rock-salt HfC (Fm-3m)
functional: PW91
Poisson's ratio (Hill): 0.198
polycrystalline longitudinal elastic wave velocity v_l: 6.236 km s⁻¹
polycrystalline shear wave velocity: 3.826 km s⁻¹
elastic Debye temperature θ_D: 540.5 K
measured: Poisson's ratio = 0.18 (cubic), Debye temperature = 552 K (NaCl type, from elastic constants)

Y3AlN4 (R-3m, No. 166), in the Y3ScN4 lattice
functional: MACE-MPA-0 (machine-learned potential)
lowest zone-center optical phonon frequency (negative if imaginary): -133.2 cm^-1

VFe3N (Pm-3m, No. 221)
functional: PBEsol
remark: doubtful: it includes the strain energy of another functional's geometry
enthalpy of formation: -0.13 eV atom⁻¹

SrPd5 (P6/mmm)
functional: PBEsol
bulk modulus B_0: 130 GPa

Tl2VCS (P-6m2, No. 187), ISPIN = 1
functional: LDA
lattice constant a: 3.422 angstrom
unit cell dimension c: 9.236 angstrom
volumetric mass density: 8.933 g/cc
average nearest-neighbor distance: 2.422 angstrom

CoFe2Pt (P4/mmm, No. 123)
functional: SevenNet-l3i5 (machine-learned potential)
remark: not the ground state
bulk modulus B_0: 234 GPa

Co2NiSi6 (C2/c, No. 15)
functional: r²SCAN
remark: doubtful: it includes the strain energy of another functional's geometry
energy relative to the Immm ordering: -0.044 meV atom⁻¹

NbZrSnO6 (P3m1, No. 156)
functional: PBE
V/N: 11.4 Å3/atom

Mg5ZnS6 (C2/m, No. 12)
functional: PBEsol
remark: without LO-TO splitting
top zone-centre optical mode: 380 cm^-1

MoS2, two-dimensional crystal, +0.8% in-plane uniaxial strain perpendicular to the shortest lattice vector
functional: PET-OMAD-S (machine-learned potential)
lowest zone-center optical phonon frequency (negative if imaginary): 261.2 cm^-1

PbO (P4/nmm, No. 129)
functional: r2SCAN+rVV10
volumetric mass density: 10.05 g/cc
average nearest-neighbor distance: 2.223 angstrom
lattice constant a: 3.483 angstrom
unit cell dimension c: 6.078 angstrom
mean distance between the lead site and the 4 closest atoms: 2.451 angstrom
measured: density = 9350 kg/m³ (red, 298 K), a = 3.975, c = 5.023 Å (diffraction)

Pb2ZrTiO6 (Pmm2, No. 25), under +3% shear between [001] and [100]
functional: PBE
average nearest-neighbor distance: 2.026 angstrom
shortest Zr–neighbor distance in the first coordination shell: 1.962 angstrom
distance from zirconium to the furthest atom in its first coordination sphere: 2.126 angstrom

InGaAsSb (R3m), +1% uniaxial strain along [0001]
functional: PBE+D3(BJ)
DOS within ~0.2 eV of E_F: 0.112 states/eV per atom

Li3NbO8 (I-42m, No. 121)
functional: PBE0@PBE
calculated band gap E_g: 5.50 eV

Zn2SSe (P-4m2)
functional: PBE
volumetric mass density: 4.595 g/cc
average nearest-neighbor distance: 2.400 angstrom
lattice constant a: 3.955 angstrom
unit cell dimension c: 5.586 angstrom
mean distance between the zinc site and the 4 closest atoms: 2.422 angstrom

Ga6P5As (C222, No. 21)
functional: r²SCAN
volumetric mass density: 4.351 g/cc
average nearest-neighbor distance: 2.367 angstrom
lattice constant a: 5.484 angstrom
b-axis lattice constant: 16.44 angstrom
unit cell dimension c: 5.485 angstrom
mean distance between the gallium site and the 4 closest atoms: 2.375 angstrom

In3Na5O4 (Cm)
functional: MACE-MPA-0 (machine-learned potential)
remark: without LO-TO splitting
top zone-centre optical mode: 578 cm^-1

Mg2Tl3As3 (P4mm, No. 99)
functional: MACE-MPA-0 (machine-learned potential)
remark: doubtful: it relaxed to a cell whose proportions differ from the given one's by over 8%
enthalpy of formation: 0.00 eV atom⁻¹

CaBaSn2O6 (P4/mmm, No. 123)
functional: r²SCAN
average electron effective mass: 0.20 m₀

HfVO4 (P-4m2)
functional: HSE06
highest spin magnetic moment among all atomic sites: 1.022 Bohr magnetons

RbKRe4As4 (C2/m, No. 12), (010) in-plane biaxial strain of +1.5%
functional: SevenNet-0 (machine-learned potential)
remark: doubtful: it relaxed to a cell whose proportions differ from the given one's by over 8%
strain energy: 1.283 meV atom⁻¹
average of the two in-plane principal stresses (tension taken as positive): 0.556 GPa

brookite TiO2 (Pbca), +1.2% biaxial strain in the (001) plane
functional: LDA
strain energy: 3.001 meV atom⁻¹
average of the two in-plane principal stresses (tension taken as positive): 3.846 GPa

TiSi2GeO8 (P-1, No. 2), under an applied pressure of 8 GPa
functional: GLLB-SC
hole effective mass (harmonic mean over directions): 1.561 m₀

Li3AsO4 (Pmn21), +2.4% uniaxial strain along [001]
functional: SCAN
hole effective mass (harmonic mean over directions): 2.969 m₀

ErLa2Mn6Si6 (I4/mmm)
functional: PBE
lattice constant a: 3.965 angstrom
unit cell dimension c: 31.63 angstrom

hcp Al (P63/mmc), -2.4% biaxial strain in the (0001) plane
functional: SevenNet-l3i5 (machine-learned potential)
lowest zone-center optical phonon frequency (negative if imaginary): 126.6 cm^-1

InSbTe3, two-dimensional crystal
functional: PBE+D3(BJ)
calculated band gap E_g: 0.28 eV

cubic Laves phase ZrZn2
functional: PBEsol
DOS within ~0.2 eV of E_F: 1.277 states/eV per atom

Hf3Ta2Se8Te2 (P3m1)
functional: MS2
calculated band gap E_g: 0.00 eV

CrCl3, sheet, +3% biaxial strain in its plane
functional: LDA
valence band maximum below the vacuum level: 6.52 eV

PbSi5Ge4C2 (Cm, No. 8), (001) in-plane biaxial strain of +1.5%
functional: SCAN
DOS within ~0.4 eV of E_F: 0.093 states/eV per atom

elpasolite Cs2LiYCl6 (Fm-3m, No. 225), under an applied pressure of 6 GPa
functional: LDA
remark: without LO-TO splitting
top zone-centre optical mode: 380 cm^-1